Simulation summary

ZnLi2GeS2Se2 (C2)
functional: DD-PBE0
calculated minimum direct energy gap: 3.063 eV

GaIn3N4 (P-4m2)
functional: PBEsol
minimum optical phonon frequency ω_min at the Γ point (imaginary modes negative): 91.12 cm-1

AgNi7 (P4/mmm)
functional: EAM (force field)
shear modulus (VRH average): 60.08 GPa
E_Hill: 158.1 GPa
c11: 253.3 GPa
c12: 63.26 GPa
c13: 118.2 GPa
c33: 180.4 GPa

Cu5Ir2 (C2/m)
functional: HISS
calculated bandgap energy: 0.00 eV

SrCaSb2As2 (Pm)
functional: r2SCAN
ΔHf: -0.83 eV per atom

KBr2 (C2/m), +1.5% biaxial strain in the (100) plane
functional: AM05
minimum optical phonon frequency ω_min at the Γ point (imaginary modes negative): 25.80 cm-1

ReTaS3Te (P3m1)
functional: LDA
DOS near EF (about ±0.2 eV): 0.594 states/eV per atom

SnAuCu (R-3m)
functional: GAM
ΔHf: 0.10 eV per atom

Zr2Hf2C (P-3m1)
functional: HSE06
minimum optical phonon frequency ω_min at the Γ point (imaginary modes negative): 58.38 cm-1

CdZn3Pd3Ba3Si2 (Cm)
functional: PBEsol
minimum optical phonon frequency ω_min at the Γ point (imaginary modes negative): 39.71 cm-1

Be2Ge2PBi3 (C2)
functional: r2SCAN
crystallographic density Dx: 6.809 g/cm3
mean distance to the closest neighbouring atom: 2.358 Å
cell parameter a: 13.09 Å
cell parameter along the b axis: 5.866 Å
lattice constant c: 5.825 Å
∠(a, c) of the conventional cell: 116.4 deg

Ga4Re3MnSi4 (I4mm), +3% uniaxial strain along [110]
functional: PBEsol
strain energy per atom: 10.74 meV atom⁻¹
tension-positive uniaxial stress: 8.743 GPa

CdPt5P (P4/mmm)
functional: r2SCAN
remark: without LO-TO splitting
highest phonon wavenumber at q = 0 (without LO–TO splitting): 324 cm-1

ZrHfO4 (Cmmm), +1.5% biaxial strain in the (100) plane
functional: HSE06
calculated minimum direct energy gap: 5.128 eV

In2BaSb (P4mm)
functional: HSE06
calculated bandgap energy: 0.00 eV

Cs3RbTe2 (P-4m2)
functional: PBEsol
calculated minimum direct energy gap: 1.863 eV

BiTi2Sc2Sb (I4mm)
functional: r2SCAN+rVV10
DOS near EF (about ±0.2 eV): 1.077 states/eV per atom

cubic GeTe
functional: r2SCAN+rVV10
volume: 26.2 Å³/atom
measured: volume = 27.16 Å³/atom (diffraction)

Lu2SnSe (R-3m)
functional: r2SCAN
c13: 46.32 GPa
c33: 109.7 GPa
c44: 56.50 GPa
isotropic Poisson ratio (VRH): 0.259
speed of sound (longitudinal, polycrystalline): 3.529 km/s
transverse elastic wave velocity in the polycrystal: 2.013 km/s

SnCdRhRu (F-43m), on the lattice of RuRhZnSn
functional: LDA
calculated bandgap energy: 0.00 eV

ZrCa6Se8 (Fm-3m)
functional: PBEsol0
volume: 26.5 Å³/atom

Al4AsSb3 (I-42m)
functional: PBEsol
ΔHf: -0.18 eV per atom

Ga4PAs2Sb (Pmm2), on the lattice of Al4PAs2Sb
functional: LDA
remark: doubtful: the gap is so narrow that the bands may be crossed or inverted
calculated minimum direct energy gap: 0.139 eV

KRb2TeH (P4/mmm)
functional: SG4
electron band mass: 0.44 mₑ